First-principles data

r²SCAN predicts that Cu2 Mg1 Se2 Si1 Te2 (C2) has a calculated band gap of 1.2 eV.
SCAN+rVV10 gives D022 NbAl3 (I4/mmm) (-1.6% biaxial strain in the (110) plane) a calculated band gap of 0.0 eV. Experiment gives unstrained NbAl3 (tI8 (Al3Ti type), I4/mmm) a band gap of 0 eV (a metal, no gap).
DD-RSH-CAM predicts that Tl3TaTe4 (I-43m) has a calculated band gap of 1.8 eV.
LAK predicts that Li1 O1 (P-62m) (at 6 GPa) has a calculated band gap of 2.7 eV. In the lab, Li1 O1 (P63/mmc) at ambient pressure shows an optical gap of 3.0 eV (powder, 295 K, UV/Vis diffuse reflectance).
LDA predicts that Fe1 Ta2 V3 (R-3m) has a calculated band gap of 0.0 eV.
HSE predicts that 8H-SiC (P63mc) (+3% uniaxial strain along [1-100]) has a calculated band gap of 2.5 eV. In experiments on unstrained SiC (8H, P63mc), the band gap is 2.86 eV (indirect, exciton gap).
HSE06@PBE predicts that As1 Cs1 H2 (Cm) has a calculated band gap of 2.4 eV.
HSE gives Au1 F1 Rb2 (Cmcm) a calculated band gap of 0.6 eV.